Simulation summary

Within PBEsol, InGaAl4N6 in Cm (-0.75% uniaxial strain along [100]) is found to have a cell length a of 11.65 Å, a unit cell dimension b of 3.188 Å, a unit-cell edge length c of 7.583 Å, a density of 4.591 g cm⁻³, an avg. NN distance r_NN of 1.908 Å and a shortest center-to-vertex distance in the Al coordination polyhedron of 1.857 Å. YGe2SbTe5 in P3m1 was studied in rev-vdW-DF2, where its cell length a equals 4.276 Å, its unit-cell edge length c equals 17.21 Å, its density equals 6.056 g cm⁻³, its avg. NN distance r_NN equals 2.980 Å, its shortest center-to-vertex distance in the Te coordination polyhedron equals 2.926 Å and its maximum first-shell bond length around tellurium equals 3.267 Å. Within PBE+U, Li2Cu4FeO4 in P42/nmc is found to have a cell length a of 7.202 Å and a unit-cell edge length c of 4.611 Å. Within rev-vdW-DF2, tungsten molybdenum selenide (W3MoSe8) in Pmm2 is found to have a cell length a of 3.303 Å, a unit cell dimension b of 13.07 Å, a unit-cell edge length c of 5.721 Å, a density of 8.598 g cm⁻³, an avg. NN distance r_NN of 2.544 Å and a shortest center-to-vertex distance in the Mo coordination polyhedron of 2.541 Å. Hf3Zr3CN5 in Cm (+1% uniaxial strain along [100]) was studied in PBE, where its cell length a equals 12.39 Å, its unit cell dimension b equals 3.184 Å, its unit-cell edge length c equals 7.766 Å, its density equals 10.17 g cm⁻³, its avg. NN distance r_NN equals 2.280 Å and its shortest center-to-vertex distance in the N coordination polyhedron equals 2.275 Å. Ta2W2Se5Te3 in P3m1 was studied in PBE+D3(BJ), where its cell length a equals 3.407 Å, its unit-cell edge length c equals 26.30 Å, its density equals 9.466 g cm⁻³ and its avg. NN distance r_NN equals 2.634 Å. hafnium zirconium nitride (Hf3Zr2N5) in C2/m (uniaxially strained by -2% along [100]) was studied in r2SCAN, where its cell length a equals 10.44 Å, its unit cell dimension b equals 3.228 Å, its unit-cell edge length c equals 7.894 Å, its density equals 11.25 g cm⁻³, its avg. NN distance r_NN equals 2.238 Å and its shortest center-to-vertex distance in the N coordination polyhedron equals 2.211 Å. pyrophanite (MnTiO3) in R-3 was studied in PBE+U, where its cell length a equals 5.184 Å and its unit-cell edge length c equals 14.48 Å. In the lab, it shows a = 5.136, c = 14.279 Å (ilmenite, ceramic, 300 K, hexagonal setting, powder XRD).